Computed values

HfSnO4(001) [P2_1/c, no. 14], 10.7 Å film / PET-OMAD-S (machine-learned potential) / E_surf: 1.45 J/m^2
Cs2HgO2(110) [I4/mmm, no. 139], 9.6 Å film / CHGNet 0.3.0+D3(BJ) (machine-learned potential) / E_surf: 0.24 J/m^2
HfTiGeSi3 [C2], (100) surface, 4.3 Å film / DFT (PBEsol) / density of states within about 0.2 eV of the Fermi energy: 0.578 states/eV per atom
ordered Al0.25Ga0.75P [P-43m, no. 215] / DFT (PBE) / V/N: 21.0 Å³/atom
beta-Si3N4 [P63/m] / DFT (r2SCAN) (remark: doubtful: it includes the strain energy of another functional's geometry) / E_form: -1.33 eV atom⁻¹ [lab value: formation enthalpy -828 kJ/mol, or -1.226 eV/atom (powder, 298.15 K, fluorine combustion calorimetry)]
Pb4SnSe2Te3 [Cm, no. 8], neutral helium interstitial, 30-atom cell, from the pure elements / DFT (PBEsol) / formation energy E_f: 0.80 eV
ZrS2, neutral Zr vacancy in a sheet, 36-atom cell / DFT (LDA) / calculated largest Eg near the Fermi energy: 0.986 eV / calculated occupied-unoccupied gap: 0.986 eV
ordered Ge0.5Si0.5O2(100) [Cmmm, no. 65], 6.1 Å film / SCAN / E_vac − E_VBM: 8.62 eV
β-cobalt metal(001), 10.4 Å film / DFT (PBEsol) / density of states within about 0.2 eV of the Fermi energy: 1.143 states/eV per atom / spin polarization ratio near the Fermi energy: -74.35 % / largest atomic spin magnetic moment: 1.815 μB
BiNbC2 [R3m, no. 160], 2D sheet, 4 layers / r²SCAN+rVV10 (remark: doubtful) / work function Φ: 5.86 eV
indium mononitride, thin (10-10)-oriented layer, about 12 Å thick, with Ga for the outermost In / DFT (PBEsol) / E_vac − E_VBM: 5.48 eV
cubic strontium difluoride [Fm-3m, no. 225] / HSE06@PBE / calculated largest Eg near the Fermi energy: 9.136 eV / calculated occupied-unoccupied gap: 9.136 eV
zinc monoxide(10-10), 8.4 Å film / PW91 / calculated electronic band gap: 1.06 eV [lab value: bulk ZnO (P63mc): band gap 3.4 eV (0 K)]
Sc3In2GaN6 [P3m1, no. 156] / DFT (LDA) / hole conductivity effective mass (directional harmonic mean): 0.589 m₀ / mixing energy relative to ScInN2 and ScGaN2 in the P3m1 structure: 15.18 meV per atom
Au3In2Ga4 [P-3m1], Zn substituting for Ga (10-fold site), 6.25% Zn / DFT (PBEsol) / length of lattice vector a: 4.421 angstrom / c lattice constant: 10.79 angstrom / average of the 10 shortest interatomic distances from the doping site: 2.884 angstrom / volume change per atom: -0.349 %
In2Ga2AlP5 [Cm], neutral Cu interstitial, 30-atom cell, from the pure elements / DFT (r2SCAN) / formation energy E_f: 2.22 eV
Mg3Cd3SeTe5 [P3m1, no. 156], indium replacing cadmium (site 2 of 3), 11.1% In / DFT (r2SCAN) (remark: doubtful) / total magnetic moment per cell: 0.344 μB / largest atomic spin magnetic moment: 0.078 μB
ordered AlSb0.25P0.25As0.5 [Pm, no. 6], neutral lithium interstitial, 32-atom cell, from the pure elements / PBE+D3(BJ) (remark: doubtful: it includes the strain energy of another functional's geometry) / formation energy E_f: 0.21 eV
aluminium nitride / DFT (PBE) / calculated electronic band gap: 4.06 eV [lab value: band gap 6.2 eV (2H, direct)]
ordered Al0.25Ga0.75Sb0.25As0.75 [R3m, no. 160] / DFT (PBE) / mixing energy relative to Al4SbAs3 and Ga4SbAs3 in the P-43m structure: 2.344 meV per atom
Pb3SSeTe [P3m1, no. 156] / PET-OMAD-S (machine-learned potential) / elastic stiffness coefficient c44: 42.86 GPa
ordered Mg0.25Cd0.25Zn0.5O [P2/m, no. 10] / DFT (PBEsol) / V/N: 10.6 Å³/atom
α-divanadium pentoxide [Pmmn, no. 59] / PBE+D3(BJ) / E_form: -2.25 eV atom⁻¹ [lab value: formation enthalpy -373 kcal/mol, or -2.31 eV/atom (298 K)]
CaCl2, (001) film, about 10 Å thick, with Mg for the outermost Ca / DFT (LDA) / electron affinity: 2.60 eV
MgZnO2 [R-3m], Li substituting for Mg, 1 in 7 / DFT (PBE) (remark: doubtful: the moment doesn't fit the electron count, so bands are partly filled on this k-mesh) / total magnetic moment per cell: 0.712 μB / largest atomic spin magnetic moment: 0.063 μB
YAuZn4(11-20) [P6/mmm, no. 191], 8.8 Å film / DFT (PBEsol) (remark: doubtful) / density of states within about 0.2 eV of the Fermi energy: 0.582 states/eV per atom
ordered InP0.5As0.5(11-20) [R3m, no. 160], 10.6 Å film / DFT (r2SCAN) / nearest-neighbor distance averaged over all atoms: 2.571 angstrom / geometric slab thickness excluding atomic radii: 9.180 angstrom / minimum nearest-neighbour distance: 2.508 angstrom
ScTiC2 [R-3m, no. 166], hafnium replacing scandium, 25% Hf / DFT (PBEsol) / density of states within about 0.4 eV of the Fermi energy: 0.346 states/eV per atom
VMnC(100) [I-4m2, no. 119], 5.9 Å film / DFT (PBEsol) (remark: doubtful) / density of states within about 0.2 eV of the Fermi energy: 1.051 states/eV per atom
Ga4AlN3P2 [R3m], (11-20) surface, 5.1 Å film / DFT (PBEsol) / E_vac − E_VBM: 5.19 eV
Ga6P5As [P3m1], neutral As-on-P antisite (site 2 of 5), 36-atom cell, from the pure elements / DFT (LDA) (remark: doubtful) / formation energy E_f: 0.17 eV
GeSb2Se2Te2 [R3m, no. 160] / vdW-DF-C09 / calculated occupied-unoccupied gap: 0.089 eV